## Fe₂Al₃ intermetallic (space group I4/mmm)
GGA-PBEsol results
volume: 12.1 Å³ per atom

## AgCd2AlSe4 (space group Cm)
GGA-PBEsol results
volume: 26.2 Å³ per atom

## La₅Ag₄Zn intermetallic (space group P4/mmm)
PET-OMAD-S (machine-learned potential) results
remark: doubtful: it relaxed to a cell whose proportions differ from the given one's by over 8%
volume: 26.2 Å³ per atom

## ZrPd2Cu (space group I4/mmm)
GGA-PBEsol results
volume: 15.2 Å³ per atom

## CuAg₃V₄O₁₂ (copper silver vanadium oxide) (space group Immm), (001)-plane biaxial strain: +1.5%
CHGNet 0.3.0 (machine-learned potential) results
volume: 10.7 Å³ per atom

## Sn₅Se₆ (tin selenide) (space group R-3m), (0001)-plane biaxial strain: +2%
r²SCAN+rVV10 results
volume: 27.0 Å³ per atom

## MoSi2-type Ti2Pd (space group I4/mmm), +1.5% uniaxial strain along [001]
GGA-PBEsol results
volume: 15.6 Å³ per atom
measured: unstrained Ti2Pd (I4/mmm): volume 16.00 Å³/atom (diffraction)

## TlSe-type InGaSe2 (space group I4/mcm), +1.6% uniaxial strain along [110]
r²SCAN results
volume: 26.3 Å³ per atom

## MgPbSnS₃ (magnesium lead tin sulfide) (space group P3m1)
MACE-MPA-0 (machine-learned potential) results
volume: 23.4 Å³ per atom

## Hf₂CS MAX phase, (0001)-plane biaxial strain: -2%
GGA-PBEsol results
volume: 14.1 Å³ per atom

## BaSrZn2Si2 (space group P-6m2)
PET-OMAD-S (machine-learned potential) results
volume: 24.5 Å³ per atom

## 1T-SiTe₂, uniaxially strained by +3% along [11-20]
r²SCAN+D3(BJ) results
volume: 28.0 Å³ per atom

## Ag₂ZnSiO₄ (space group C2/m)
r²SCAN results
volume: 11.4 Å³ per atom
measured: Ag2ZnSiO4 (Pc): volume 12.98 Å³/atom (diffraction)

## PbCd₃S₃Se (space group R3m), under 2 GPa
N12 results
volume: 26.9 Å³ per atom

## Ti3NbSe8 (space group P-3m1)
r²SCAN+rVV10 results
volume: 22.1 Å³ per atom

## Pb₇In₃O₂ (lead indium oxide) (space group Cmmm)
r²SCAN results
volume: 26.1 Å³ per atom